Simulation summary

Calculations on ordered Ga0.4Al0.6N [Imm2, orthorhombic] with AM05 yield a calculated minimum direct band gap of 3.204 eV. As measured, Ga0.4Al0.6N (alloy, P63mc) has a band gap of 5.0 eV (film, 10 K, band-edge photoluminescence peak). Calculations on KCu3S2 [R-3m] with PET-OMAD-S (machine-learned potential) yield a lowest ω_opt(Γ) (< 0 if imaginary) of 41.85 cm^-1.